Q: What does PET-MAD-S 1.6 (machine-learned potential) give for hexagonal PtPb (-0.5% biaxial strain in the (10-10) plane)?
A: The cell volume per atom is 22 Å³ per atom.
In experiments on unstrained PtPb (P63/mmc), the volume is 21.49 Å³/atom (diffraction).

Q: What does PET-OMat-S (machine-learned potential) give for Ni₃Sn₃Sb in Cm?
A: The cell volume per atom is 18 Å³ per atom.

Task: estimate the PBE result for TaNbW2 in P2/m.
Answer: cell volume per atom 17 Å³ per atom

Q: What does r2SCAN give for Sc₃GaO₆ in R3 (+1.5% biaxial strain in the (11-20) plane)?
A: The cell volume per atom is 11 Å³ per atom.

Task: estimate the rev-vdW-DF2 result for NbReS2Se2 in P-6m2.
Answer: cell volume per atom 20 Å³ per atom

Task: estimate the PBEsol result for Al₈P₇As in Cm (+2% biaxial strain in the (010) plane).
Answer: cell volume per atom 22 Å³ per atom

Q: What does CHGNet 0.3.0 (machine-learned potential) give for TiMo₅ in P4/mmm (+1% uniaxial strain along [100])?
A: The cell volume per atom is 16 Å³ per atom.

Task: estimate the LDA result for Sn₂Cd₂Se₃Te in P4/mmm.
Answer: cell volume per atom 25 Å³ per atom

Q: What does PBEsol give for MnCoB2P2 in Pm?
A: The cell volume per atom is 10 Å³ per atom.

Task: estimate the MACE-MPA-0 (machine-learned potential) result for GeSi₂O₆ in C2 (+0.8% uniaxial strain along [100]).
Answer: cell volume per atom 14 Å³ per atom

Task: estimate the PBEsol result for PbSi₅Ge₆ in P-4m2.
Answer: cell volume per atom 23 Å³ per atom

Q: What does vdW-DF-C09 give for TiWO5 in Amm2 (+1.2% biaxial strain in the (001) plane)?
A: The cell volume per atom is 13 Å³ per atom.

Q: What does Tersoff (force field) give for Ge₂Si₃ in R3m (-2.4% biaxial strain in the (0001) plane)?
A: The cell volume per atom is 20 Å³ per atom.

Task: estimate the PBEsol result for Ta₂VN₃ in P-6.
Answer: cell volume per atom 11 Å³ per atom

Q: What does PBE give for hafnium germanate in I4₁md?
A: The cell volume per atom is 11 Å³ per atom.
Experiment gives HfGeO4 (I41/a) a volume of 10.34 Å³/atom (diffraction).

Q: What does r2SCAN give for NbRu₂Al in Fm-3m?
A: The cell volume per atom is 15 Å³ per atom.
In experiments on it, the volume is 14.43 Å³/atom (diffraction).